Y4Ir3Au intermetallic (P4/mmm, no. 123) (at 6 gigapascals) was studied in r2SCAN-L, where its mean atomic volume equals 20.0 Å^3/atom.
Within EAM (force field), TaTi5Co2 intermetallic (P-4m2, no. 115) is found to have a mean atomic volume of 16.3 Å^3/atom.
HgI (I4/mmm) (at 1 GPa) was studied in r2SCAN+D3(BJ), where its mean atomic volume equals 34.0 Å^3/atom. As measured, HgI (I4/mmm) at ambient pressure has a volume of 34.92 Å³/atom (150 K, diffraction).
Within r2SCAN+D3(BJ), stibnite diantimony trisulfide (biaxial ε∥ = -0.75%, (100) plane) is found to have a mean atomic volume of 24.3 Å^3/atom. Experiment gives unstrained Sb2S3 (Pnma) a volume of 24.33 Å³/atom (225 K, diffraction).
Within r2SCAN meta-GGA, the chromium copper zinc nitride CrCu2ZnN (P4/mmm, no. 123) (remark: doubtful) is found to have a mean atomic volume of 11.9 Å^3/atom.
TiTa4Fe5 (P4/mmm) (-1.2% biaxial strain in the (001) plane) was studied in EAM (force field), where its mean atomic volume equals 13.8 Å^3/atom.
Within rVV10, CH8N4O4S (P-1, no. 2) (remark: doubtful: the cell isn't fully relaxed) is found to have a mean atomic volume of 8.9 Å^3/atom.
Within PET-OMat-S (machine-learned potential), InB2Sb3 (Imm2, no. 44) is found to have a mean atomic volume of 23.1 Å^3/atom.
A15 niobium-three-tin (Pm-3n, no. 223) (uniaxial [001] strain of +1.6%) was studied in HISS, where its mean atomic volume equals 18.4 Å^3/atom. In the lab, unstrained Nb3Sn (Pm-3n) shows a volume of 18.49 Å³/atom (diffraction).
Within vdW-DF2, the yttrium platinum phosphide YPtP (P-6m2, no. 187) is found to have a mean atomic volume of 20.8 Å^3/atom.
the vanadium molybdenum telluride V2MoTe6 (P-6m2, no. 187) was studied in rev-vdW-DF2, where its mean atomic volume equals 26.0 Å^3/atom.
YBO2Se (Cmc21) (+1.2% uniaxial strain along [010]) was studied in HSE06 hybrid DFT, where its mean atomic volume equals 19.6 Å^3/atom.
Within HSE06+D3, tetragonal CHN (I4mm) (at 4 GPa) is found to have a mean atomic volume of 10.3 Å^3/atom.
Within r2SCAN+D3(BJ), C2H5N11O2 (P-1) is found to have a mean atomic volume of 10.2 Å^3/atom. Experiment gives C2H5N11O2 (P-1) a volume of 10.44 Å³/atom (153 K, diffraction).
Within PET-OMat-S (machine-learned potential), La3Ir7Pd2 intermetallic (R-3m, no. 166) is found to have a mean atomic volume of 18.8 Å^3/atom.
Within Stillinger-Weber (force field), ordered Cd0.4Hg0.6S (R3m, no. 160) (uniaxial [1-100] strain of +2.4%) is found to have a mean atomic volume of 25.3 Å^3/atom.
the calcium hafnium titanium oxide Ca2HfTiO6 (I4/m, no. 87) (uniaxial [100] strain of +0.8%) was studied in PBEsol+U, where its mean atomic volume equals 12.1 Å^3/atom.
Within r2SCAN meta-GGA, NbSiC2 (P63mc, no. 186) is found to have a mean atomic volume of 12.3 Å^3/atom.
Within r2SCAN meta-GGA, Ba3V2O8 (barium orthovanadate) (C2/m, no. 12) is found to have a mean atomic volume of 15.9 Å^3/atom. Experiment gives Ba3V2O8 (R-3m) a volume of 15.70 Å³/atom (diffraction).
Within r2SCAN meta-GGA, the yttrium tantalum sulfide Y3TaS7 (Cmcm, no. 63) is found to have a mean atomic volume of 23.2 Å^3/atom.
C4H6N2Se4 (P-1, no. 2) (at 1 gigapascals) was studied in rVV10, where its mean atomic volume equals 12.8 Å^3/atom.
C28H16S2 (P21/c) (at 1.5 GPa) was studied in rVV10, where its mean atomic volume equals 9.2 Å^3/atom. Experiment gives C28H16S2 (P21/c) at ambient pressure a volume of 10.14 Å³/atom (113 K, diffraction).
ScMn2Zn4 intermetallic (I4/mmm, no. 139) was studied in MACE-MPA-0 (machine-learned potential) (remark: not the ground state), where its mean atomic volume equals 15.1 Å^3/atom.
the hafnium niobium carbide Hf5NbC3 (P31m, no. 157) was studied in r2SCAN+D3(BJ)+SOC, where its mean atomic volume equals 15.7 Å^3/atom.
Within GFN1-xTB (tight binding), Sn7Ge4Si (P3m1, no. 156) is found to have a mean atomic volume of 29.2 Å^3/atom.
WNi3 intermetallic (P63/mmc, no. 194) (biaxial ε∥ = +3.6%, (11-20) plane) was studied in DFT (PBEsol), where its mean atomic volume equals 12.1 Å^3/atom.
Ru4CoAu4 intermetallic (I4/mmm, no. 139) (biaxial ε∥ = -3.6%, (100) plane) was studied in DFT (PBEsol), where its mean atomic volume equals 14.4 Å^3/atom.
Within DFT (PBEsol), AgGaTe2 (Ima2) is found to have a mean atomic volume of 30.2 Å^3/atom. As measured, AgGaTe2 (I-42d) has a volume of 29.51 Å³/atom (diffraction).
Within DFT (PBEsol), Ti5Co6Cu intermetallic (Immm, no. 71) (uniaxial [001] strain of -3%) is found to have a mean atomic volume of 12.1 Å^3/atom.
Au2Cu3NiBi2 intermetallic (Amm2, no. 38) was studied in r2SCAN+rVV10, where its mean atomic volume equals 17.2 Å^3/atom.
Within HSE06 hybrid DFT, Mg2AgAu3Zn10 (Cm) is found to have a mean atomic volume of 16.5 Å^3/atom.
HfSiGe2O8 (C2/m, no. 12) (C2/m ordering, 67% unlike pairs) was studied in DFT (PBEsol), where its mean atomic volume equals 9.8 Å^3/atom.